Within GFN1-xTB (tight binding), Pt₇Li (Fm-3m, cubic) is found to have a volume of 15.6 Å³/atom. In the lab, it shows a volume of 14.41 Å³/atom (diffraction).
TiSi3O8 (P3) (at 1.5 GPa) was studied in MACE-MPA-0 (machine-learned potential), where its volume equals 16.8 Å³/atom.
barium hafnium sulfide (P6₃/mmc, hexagonal) was studied in DFT-PBE, where its volume equals 25.7 Å³/atom.
Within DFT-PBEsol, Si2CGe (P3m1) is found to have a density of states within about 0.4 eV of the Fermi level of 0.214 states/eV per atom.
Within PET-OMat-S (machine-learned potential), CuCoTa₂ (Amm2, orthorhombic) (remark: doubtful: it relaxed to a cell whose proportions differ from the given one's by over 8%) is found to have an energy of formation of 0.01 eV/atom.
AlIn₇N₇As (Pm, monoclinic) was studied in PET-OMat-S (machine-learned potential), where its bulk modulus equals 107 GPa.
ThRh2 (P63/mmc) (at 1.5 GPa) was studied in DFT (r2SCAN) (remark: without LO-TO splitting), where its top optical phonon equals 150 cm-1.
Within HSE06@PBE, AgKBrI (R3m, rhombohedral) (1.5 GPa) is found to have a theoretical smallest direct gap of 3.405 eV.
Ni5Cu3In4 (P3m1) (-1% uniaxial strain along [0001]) was studied in SevenNet-0 (machine-learned potential), where its volume equals 14.2 Å³/atom.
Ge₄Si₃C (Cm, monoclinic) ((001) plane strained biaxially by -3.6%) was studied in DFT-PBEsol, where its theoretical band gap equals 0.00 eV.
BeCo₂Ti (Fm-3m, cubic) ((110) plane strained biaxially by +1.5%) was studied in DFT-PBEsol, where its volume equals 10.7 Å³/atom.
Al2AsSb (R3m) was studied in DFT (LDA), where its theoretical band gap equals 0.57 eV.
Al₃Cu₂Pt (P4/mmm, tetragonal) was studied in PET-OMat-S (machine-learned potential), where its lowest optical phonon at the zone centre (negative if imaginary) equals 80.24 cm⁻¹.
Within SevenNet-l3i5 (machine-learned potential), Si₃C₅ (P-43m, cubic) ((001) plane strained biaxially by -1.5%) is found to have a volume of 9.2 Å³/atom.
ZrHfN₂ (P-3m1, trigonal) was studied in PET-OMat-S (machine-learned potential), where its energy of formation equals -1.81 eV/atom.
Within DFT-PBEsol, Sr2RuFeO6 (P4/mmm) is found to have a volume of 11.5 Å³/atom.
Within HSE06@PBE, alpha-GeSe (Pnma) (+1% biaxial strain in the (100) plane) is found to have a theoretical band gap of 1.46 eV. Experimentally, unstrained GeSe (Pnma) has a band gap of 1.0 eV (single crystal, optical absorption).
Pt₂Ir (Immm, orthorhombic) ((001) plane strained biaxially by +3%, remaining dimensions unchanged) was studied in DFT-PBE, where its mean distance to the nearest neighbour equals 2.762 Å, its shortest distance from Ir to its first shell of neighbours equals 2.791 Å and its longest distance from Ir to its first shell of neighbours equals 2.883 Å.
AgW (Cmmm, orthorhombic) was studied in DFT-PBE, where its density of states within about 0.2 eV of the Fermi level equals 0.703 states/eV per atom and its mean Fermi velocity equals 5.366 10⁵ m/s.
Within PW91, CuLiCl₂ (R-3m, rhombohedral) is found to have a hole mass (harmonic mean over directions) of 2.002 m_e.
Within revPBE, CdCaGe (P-62m, hexagonal) is found to have a theoretical band gap of 0.00 eV.
Within HSE03, Sn₃ZrS₈ (R-3m, rhombohedral) (-0.8% uniaxial deformation along [0001]) is found to have a theoretical smallest direct gap of 1.416 eV.
Within DFT (r2SCAN), trigonal Te (P3121) is found to have a volume of 36.4 Å³/atom. In experiments on it, the volume is 33.99 Å³/atom (diffraction).
Within DFT (r2SCAN), NaBBr₄ (Cmcm, orthorhombic) is found to have a theoretical band gap of 4.76 eV.